DFT results

| Crystal | Space group | Case | Method | Remark | Result | observed |
|---|---|---|---|---|---|---|
| TiNi₅ | Cmmm | - | HSE03 | - | density of states within about 0.2 eV of the Fermi level 0.615 states/eV per atom | - |
| RbLi2As | Fm-3m | - | TASK | - | mean electron effective mass 0.47 m_e | - |
| GeSi₃ | P4̄m2 | - | Tersoff (force field) | - | volume 20.6 Å³/atom | - |
| NaBaLaCl₆ | P3 | in the unit cell of NaBaLaBr₆ | DD-RSH-CAM | - | computed smallest direct gap 7.892 eV | - |
| CaMo₂O₄ | I4₁/amd | - | PBEsol+U+SOC | - | largest spin moment on one atom 2.526 μB; largest orbital moment on one atom, in size 0.076 μB | - |
| Cd₂PbS₂Te | I4̄m2 | - | DFT-LDA | without LO-TO splitting | highest zone-center phonon frequency 253 cm-1 | - |
| Li2BiIO6 | Fm-3m | - | HSE06 hybrid DFT | - | volume 13.9 Å³/atom | - |
| ScHfN | P6̄m2 | - | DFT (PBEsol) | - | phonon-limited resistivity at 300 K 34.1 μΩ cm | - |
| CsCl-type H₄NF | - | [110]–[001] shear strain: +4.5% | HSE06 hybrid DFT | without LO-TO splitting | highest zone-center phonon frequency 3282 cm-1 | unstrained H4NF (P63mc): highest zone-centre phonon 2876 cm⁻¹ (powder, Raman spectroscopy) |
| Rh₃AsP | I2₁2₁2₁ | (100)-plane biaxial strain: +2.4% | r2SCAN meta-GGA | - | longest distance from P to its first shell of neighbours 2.557 Å; strain normal to the (100) plane -2.464 % | - |
| YAu4Ag2 | I4/mmm | - | r2SCAN+SOC | - | volume 19.2 Å³/atom | - |
| In3Ga5P2As6 | R3m | - | MACE-MPA-0+D3(BJ) (machine-learned potential) | without LO-TO splitting | highest zone-center phonon frequency 354 cm-1 | - |
| Ba₃SrCd₂S₆ | Cm | - | DFT (PBEsol) | - | volume 26.9 Å³/atom | - |
| GeSiC₂ | R3m | - | r2SCAN meta-GGA | - | formation energy -0.01 eV/atom | - |
| TaIrAl | P6̄2m | - | DFT (PBEsol) | - | formation energy -0.65 eV/atom | - |
| KLiSnS₂ | C2/m | under 4 GPa pressure | optB88-vdW | - | volume 22.9 Å³/atom | - |
| MgAgCl3 | P-31m | - | r2SCAN meta-GGA | without LO-TO splitting | highest zone-center phonon frequency 297 cm-1 | - |
| Ba₂Zn₂AsSbF₂ | P4mm | -0.5% axial strain in the [100] direction | PET-MAD-S 1.6 (machine-learned potential) | without LO-TO splitting | highest zone-center phonon frequency 257 cm-1 | - |
| BeCdHg₂Te₄ | P4̄2m | - | revTPSS | - | computed band gap 0.57 eV | - |
| CaZr2SO8 | Cmmm | - | DFT (PBEsol) | - | computed smallest direct gap 2.069 eV | - |
| ScTe | P63/mmc | at 4.5 GPa | HSE06 hybrid DFT | - | lowest optical phonon at the zone centre (negative if imaginary) 83.64 cm⁻¹ | - |
| W₄Ag | I4/mmm | - | EAM (force field) | doubtful: it relaxed to a cell whose proportions differ from the given one's by over 8%; without LO-TO splitting | highest zone-center phonon frequency 199 cm-1 | - |
| CdHg₅S₄Te₂ | P3m1 | +1% axial strain in the [112̄0] direction | r2SCAN meta-GGA | - | lowest optical phonon at the zone centre (negative if imaginary) 13.06 cm⁻¹ | - |
| GaAl₃Sb₄ | I4̄2m | - | DFT (PBEsol) | - | elastic Debye temperature 273.4 K | - |